First-principles data

Formula  Symmetry  Case  Method  Remark  Result  measured
FeTa2S6  Cm  (011) surface, no spin  r2SCAN+rVV10  may be polar  surface formation energy 0.8 J/m²  -
AgTlTe  Pnma, no. 62  -  r²SCAN  -  formation energy from the elements -0.3 eV atom⁻¹  formation enthalpy = -62.8 kJ/mol (298 K, EMF)
Zn₂CdZr (001)  P4/mmm, no. 123  -  r²SCAN  -  surface formation energy 1.4 J/m²  -
Al₄₀InSc₂₃O₉₆  C222, no. 21  -  HSE06  -  calculated band gap in the presence of spin-orbit coupling 5.84 eV  -
SrTiN2  P4/nmm  -  HSE06 with spin-orbit coupling where it matters, averaged at 300 K, over all directions  -  ⟨mh*⟩ (HSE06) 0.63 m_0  -
HfRh3B  Pm-3m  -  r2SCAN+rVV10  -  cell volume per atom 14 Å^3/atom  -
Mg15PdS16  Im-3m  -  r2SCANh  -  magnetization M 0.0 μ_B/atom  -
ordered CuIn₀.₅Al₀.₅SeS  P1, no. 1  -  r²SCAN  -  largest principal effective mass of holes 4.22 m_0; separation ΔE between the top valence band and the next lower band at the hole band edge 0.10 eV; minimum splitting between the top two valence bands near the VBM 0.04 eV; depth of the highest opposite-spin valence state below the valence band maximum 0.00 eV  -
Na2SiOS2  Cmc21  -  r²SCAN  -  flatness of the minimum-surface-energy crystal shape 1.616; proportion of the equilibrium particle surface occupied by the dominant facet type 38 %; Wulff-averaged surface energy 0.31 J/m²; formation energy of a 5-nanometer particle -1.624 eV atom⁻¹  -
InCa  I4/mmm, no. 139  -  r2SCAN+rVV10  -  magnetization M 0.0 μ_B/atom  -
MnP-type palladium monogermanide  -  -  r2SCAN, with the LDA for the positron  -  defect-free positron lifetime τ_bulk 134 ps  -
titanium  P6/mmm, no. 191  -  r²SCAN  -  shear modulus of elasticity 63 GPa; E 157 GPa  shear modulus = 60 GPa (polycrystal, resonant ultrasound), Young's modulus = 152 GPa (polycrystal, resonant ultrasound)
ZnK₂GeSe₄  I4̄2m, no. 121  -  the study of doping limits (r2SCAN, against HSE06's band edges)  -  upper limit of the Fermi level under n-type doping, measured down from the CBM 1.13 eV; p-type doping limit relative to the valence band maximum 0.31 eV; larger of the n-type and p-type doping limits 1.13 eV  -
KNaZnAs2O7  P21/c  -  r²SCAN  -  elongation of the equilibrium crystal shape 1.4; flatness of the minimum-surface-energy crystal shape 1.17; proportion of the equilibrium particle surface occupied by the dominant facet type 40 %; Wulff-averaged surface energy 0.505 J/m²; formation energy of a 5-nanometer particle -1.636 eV atom⁻¹  -
Sn₂₄Ge₇O₄₀Se  P1, no. 1  -  r2SCANh  -  formation energy from the elements -1.4 eV atom⁻¹  -
Ga₃BN₄  Cm, no. 8  -  r2SCAN+rVV10  -  magnetization M 0.0 μ_B/atom  -
GaNi₂Pu (0001)  P6₃/mmc, no. 194  -  PET-MAD, on structures that it relaxed and DFT didn't  on the Pu side of (0001), next to Ni and Pu  N₂ dissociation barrier from the adsorbed state, with energies and relaxed structures from a machine-learned interatomic potential 0.52 eV; transition-state energy ETS for dissociative adsorption of N₂ (ML force field for both relaxation and energies) -1.443 eV; machine-learned force field (MLFF) energy of side-by-side N₂ dissociation products at MLFF-optimized geometries -3.70 eV  -
In₂GeI₈  C2/m, no. 12  Zn replacing In  r2SCAN+rVV10, against HSE06's band edges  -  min(ET − EV, EC − ET) for the deepest defect level 0.82 eV; dopant acceptor level above the VBM 0.82 eV  -
Cd₁₆Hg₇AgSe₁₆S₈  P1, no. 1  -  r2SCAN+rVV10  -  formation energy from the elements -0.5 eV atom⁻¹  -
MoSc₂O₆  P4₂/mnm, no. 136  -  r2SCAN+U, without spin-orbit coupling, over all directions  -  effective mass of electrons 2.72 m_0  -
mercury(II) metavanadate  Pbcn, no. 60  -  r2SCAN+rVV10  -  magnetization M 0.0 μ_B/atom  -
Ga₇Ag₁₆LuB₈Se₃₂ (103)  I4̄, no. 82  -  r²SCAN  may be polar  surface formation energy 0.5 J/m²  -
Cr₂NdB₆  Immm, no. 71  -  r²SCAN  4f moments left out  magnetization M 0.0 μ_B/atom  -
La3CSb  P63/mmc  -  r²SCAN  -  highest magnetic moment on any atom 0.09 Bohr magnetons; magnetisation μ0M 0.09 T; absolute DOS spin polarization at EF 2 %  -